Computed values

ordered BaIn2Sn1.5Ge0.5 in P-4m2, tetragonal by r2SCAN => imaginary part of the interband dielectric function at 3 eV 16, imaginary part of the interband dielectric function at 5 eV 4.9
K2LaPaTe4 in P2/m, monoclinic by r2SCAN+rVV10 => Pa-site μ_spin magnitude (incl. SOC) 1.37 μ_B
Mn3WO6 in R3, rhombohedral by r2SCAN+U => average volume per atom 11.5 Å^3/atom; vs measured: Mn3WO6 (R-3): volume = 11.96 Å³/atom (diffraction)
Y5ScAl4 in P4/mmm, tetragonal by r2SCAN => Y 4d partial density of states at the Fermi level per eV per Y atom 0.43, Sc 3d partial density of states at the Fermi level per eV per Sc atom 0.68, Al 3p partial density of states at the Fermi level per eV per Al atom 0.13
Ti6TaRh5 in Immm, orthorhombic by r2SCAN => Re ε_r at 633 nm wavelength -7.9, imaginary part of the dielectric function at 633 nm 30
Y2NiPdO6 in C2/m by r2SCAN+U => number of electrons in occupied 2p states per O atom 5.0, DOS-weighted average of E − E_VBM over occupied O 2p states -2.95 eV
Rb2HgGeO4 in I-4, tetragonal by r2SCAN => average volume per atom 18.0 Å^3/atom
Ba2UMg2As4 in C2/m, monoclinic by r2SCAN+rVV10 => calculated VBM–CBM gap 0.00 eV
ScCo4Al3 in P4/mmm by r2SCAN => largest sphere-integrated spin magnetisation 0.75 μ_B, ΔE (lowest non-altermagnetic order minus lowest altermagnetic order) -4.7 meV per magnetic atom
SrNiSn4 in Cmcm by r2SCAN => Sr 4d partial density of states at the Fermi level per eV per Sr atom 0.30, Ni 3d partial density of states at the Fermi level per eV per Ni atom 0.51, Sn 5s partial density of states at the Fermi level per eV per Sn atom 0.090, Sn 5p partial density of states at the Fermi level per eV per Sn atom 0.41
NiAsP in P213 by r2SCAN => As quadrupolar coupling constant C_Q (absolute value) 40.1 MHz, highest-frequency As NQR line 20.1 MHz, EFG tensor eigenvalue V_zz for P 2.82 ×10²¹ V/m², EFG asymmetry parameter η at the P site 0.00
ordered VW0.5Mo0.5 in Fm-3m, cubic by r2SCAN => ratio of absorption cross-section to particle volume for a small sphere suspended in water at wavelengths of 400 to 700 nm 10 μm²/μm³, ratio of absorption cross-section to particle volume for a small sphere suspended in water at wavelengths of 700 to 1350 nm 4.4 μm²/μm³